First-principles data

Within DFT (r2SCAN), Co2Ni3Zn4Se9 [C2] is found to have a density of 5.43 g/cm3, an energy relative to competing phases of 61 meV/atom and a crystal binding energy relative to isolated atoms of 3.39 eV/atom.

Within DFT (PBE), RbPbI3 [Pnma] is found to have a formation energy from the elements of -1.0 eV/atom.

Within r2SCAN+D4, Zr3Te4Cl4 [P3m1] is found to have an exfoliation energy (E_exf) of 10.4 meV/Å².

Zr3N3SF [R-3m] was studied in hybrid DFT (HSE06), where its calculated Eg^dir equals 2.65 eV.

RuAgCa3O6 [C2] was studied in DFT (r2SCAN), where its largest atomic magnetic moment equals 1.59 μ_B, its volume magnetization μ0M equals 0.00 T and its energy of the lowest non-ferromagnetic order relative to the ferromagnetic state equals -12 meV per magnetic atom.

BiLa2O2 [I4/mmm] was studied in DFT (r2SCAN), where its shear modulus equals 31 GPa and its Young modulus equals 81 GPa.

Within r2SCAN+rVV10, Mg2BeAs2 [I-42d] is found to have a formation energy from the elements of -0.5 eV/atom.

Within r2SCAN+U, Mo2MnO7 [P312] is found to have a largest atomic magnetic moment of 4.22 μ_B, a volume magnetization μ0M of 0.00 T and an energy of the lowest non-ferromagnetic order relative to the ferromagnetic state of -3 meV per magnetic atom.

Within DFT (r2SCAN), BiNa2O3 [C2] is found to have an atomic volume of 14 A^3/atom.

Within DFT (r2SCAN), cubic SnRuMn2 [F-43m] is found to have a density of 8.86 g/cm3, an energy relative to competing phases of 24 meV/atom, a crystal binding energy relative to isolated atoms of 4.13 eV/atom and a DOS(EF) of 0.73 per eV per atom.

CrLu2Rb3O6 [C2/m] was studied in DFT (r2SCAN), where its formation energy from the elements equals -2.6 eV/atom.

CdCl2-type cobalt(II) chloride was studied in r2SCAN+rVV10, where its formation energy from the elements equals -1.1 eV/atom. In the lab, it shows a formation enthalpy of -312.5 kJ/mol (hexagonal, 298 K).

Within DFT (r2SCAN), ordered Na0.5Li0.5BO2 [I-4] is found to have an atomic volume of 8 A^3/atom.

Within DFT (r2SCAN), Co4MnTiSi2 [R-3m] is found to have an atomic volume of 11 A^3/atom.

Within r2SCAN+rVV10, MgRb2Br4 [I4/mmm] is found to have a calculated electronic band gap of 4.5 eV.

Within DFT (r2SCAN), CuPd4Co2Li [R-3m] is found to have a net magnetization of 0.6 μB per atom.

AcCsI4 [P2/c] was studied in DFT (PBE), where its net magnetization equals 0.0 μB per atom.

Mn3OC2N4 [R-3m] was studied in PBEsol, on the structure from r2SCAN, where its electronic part of the relative permittivity from the PBEsol functional equals 8.09.

Within r2SCAN+U, cesium chromium trichloride [Cmcm] is found to have a density of 3.37 g/cm3 and an energy relative to competing phases of 13 meV/atom.

Within DFT (r2SCAN), Ag2SrAs2 [I4/mmm] is found to have a net magnetization of 0.0 μB per atom.

LuCuTe2 [P2/m] was studied in r2SCAN with spin-orbit coupling, where its ΔSO (r2SCAN+SOC) equals 0.723 eV, its r²SCAN spin-splitting energy ΔE at the VBM equals 0.000 meV, its αR (VBM, r2SCAN) equals 0.00 eV Å, its r2SCAN spin splitting at the conduction band minimum equals 0.000 meV and its αR (CBM, r2SCAN) equals 0.00 eV Å.

BiYLi2I6 [Pm] was studied in r2SCAN+D4, where its net magnetization equals 0.0 μB per atom.

Within r2SCAN+U, manganese trifluoride [I4/mcm] is found to have an atomic volume of 14 A^3/atom. In experiments on MnF3 (C2/c), the volume is 12.55 Å³/atom (diffraction).

Within r2SCAN+rVV10, HgK2Te2 [I4/mmm] is found to have a density of 3.98 g/cm3, an energy relative to competing phases of 67 meV/atom and a crystal binding energy relative to isolated atoms of 2.34 eV/atom.